DFT results

Hf1 Mo4 O16 Zr1 (space group C2) (at 10 GPa) was studied in DFT-r2SCAN, where its d_max from Hf to its first coordination shell equals 2.199 Å and its volume strain εV equals -8.169 %.

Within DFT-PBEsol, C5H10N2Se2 (space group C2/c) (on the lattice of C5H10N2S2) is found to have a calculated smallest valence-to-conduction band gap at the same k-point of 2.541 eV.

Within PET-MAD-S 1.6 (machine-learned potential), Mg2HgZn2Te5 (space group I-4m2) is found to have an E_form of -0.7 eV per atom.

Within DFT-PBEsol, C6 Cr1 Nb1 Ta4 (space group P2/m) is found to have a net magnetization of 0.1 μ_B/atom.

CrCl6 (space group P-31m) was studied in PBEsol+DMFT, where its maximum long-time d-shell magnetic moment in the paramagnetic phase equals 1.253 μ_B, its maximum instantaneous local moment of a d shell equals 2.336 μ_B and its quasiparticle mass enhancement equals 1.865.

Within HSEsol, Ag2 Pd3 (space group P4/mmm) (-1% biaxial strain in the (001) plane) is found to have an electronic DOS in a window of about ±0.2 eV centered on the Fermi energy of 0.427 states/eV per atom, a strain energy of 1.580 meV per atom and an avg. in-plane stress (+ = tension) of -1.907 GPa.

Within r2SCAN+SOC, Fe6 Ir1 Nb1 (space group P4/mmm) is found to have a net magnetization of 1.9 μ_B/atom.

Within PET-OMat-S (machine-learned potential), Pb5 S3 Sn1 Te3 (space group Cm) is found to have an E_form of -0.4 eV per atom.

Within BLYP, Br1 Ca1 O6 Rh1 (space group P312) (-1.2% biaxial strain in the (0001) plane) is found to have a strain energy of 3.163 meV per atom and an avg. in-plane stress (+ = tension) of -2.976 GPa.

tungsten tetraboride (space group Immm) (+2.25% shear strain between [100] and [010]) was studied in DFT-HSE06, where its calculated band gap Eg equals 0.0 eV.

Within PET-OMat-S (machine-learned potential), Au2 Ni1 Pd3 Sn8 (space group Pm) is found to have a shear modulus (VRH average) of 23.62 GPa, a Young's modulus (Voigt–Reuss–Hill average) of 64.34 GPa, a Poisson's ratio (Voigt–Reuss–Hill average) of 0.362, a speed of sound (longitudinal, polycrystalline) of 3.438 km s⁻¹, a polycrystalline shear wave velocity of 1.599 km s⁻¹ and an elastic Debye temperature θD of 191.0 K.

C2 Co1 La1 (space group P4₁) (on the lattice of LaRuC2) was studied in DFT-r2SCAN, where its average nearest-neighbour interatomic distance equals 1.908 Å and its average nearest-neighbor distance at the 4-coordinate Co site equals 2.082 Å.

Within MACE-MPA-0 (machine-learned potential), Fe1 Nb1 Ni1 (space group Pma2) (remark: without LO-TO splitting) is found to have a highest phonon wavenumber at q = 0 (without LO–TO splitting) of 332 cm^-1.

BaCaGeS4 (space group P21/m) was studied in DSH, where its calculated band gap Eg equals 4.2 eV.

AlGaS2Se (space group Cmc21) (-0.8% biaxial strain in the (010) plane) was studied in DD-r2SCANH, where its calculated band gap Eg equals 3.7 eV.

trimanganese silicide (space group Pm3̄n) (at 4 GPa) was studied in HISS (remark: doubtful), where its atomic volume equals 15 A^3/atom. In experiments on Mn3Si (Fm-3m) at ambient pressure, the volume is 11.71 Å³/atom (diffraction).

Within AM05, Ni1 Ru3 W2 (space group Cm) is found to have an electronic DOS in a window of about ±0.2 eV centered on the Fermi energy of 1.075 states/eV per atom.

Ga2 Pt4 Sc1 Ta1 (space group P6̄m2) (at 6 GPa) was studied in r2SCAN+SOC, where its electronic DOS in a window of about ±0.2 eV centered on the Fermi energy equals 0.399 states/eV per atom.

Cu1 Pd1 Rh6 (space group C2) was studied in DFT-PBEsol, where its E_form equals 0.1 eV per atom.

Fe2 Mn3 Ni2 Pt1 (space group R3m) was studied in DFT-PBEsol (remark: doubtful), where its net magnetization equals 0.4 μ_B/atom.

Within rev-vdW-DF2, Sn2CuO3 (space group P21/m) is found to have an electronic DOS in a window of about ±0.4 eV centered on the Fermi energy of 0.240 states/eV per atom, a near-EF spin polarization of 7.55 % and a max. atomic spin moment ms of 0.128 μ_B.

Within PBEsol+SOC, Mn3GeSn2 (space group P6/mmm) (spins alternating (0001) planes) is found to have an electronic DOS in a window of about ±0.4 eV centered on the Fermi energy of 0.787 states/eV per atom, a max. atomic spin moment ms of 2.436 μ_B and a maximum absolute local orbital moment of 0.023 μ_B.

Within DFT-r2SCAN, Ag3 Cu3 Sn2 (space group Pmmm) is found to have an atomic volume of 16 A^3/atom.

Within DFT-PBEsol, BaAgBiS3 (space group P21/m) is found to have a calculated band gap Eg of 1.1 eV.